How well do first-principles methods describe CsK2 (P63/mmc)?

Volume. Calculations give 89.69 Å³/atom with r2SCAN+rVV10, 72.13 Å³/atom with PW91, 86.8 Å³/atom with MACE-MPA-0 (machine-learned potential), 88.39 Å³/atom with DFT-PBE and 92.56 Å³/atom with DFT-r2SCAN. Measurements give 87.50 Å³/atom (diffraction).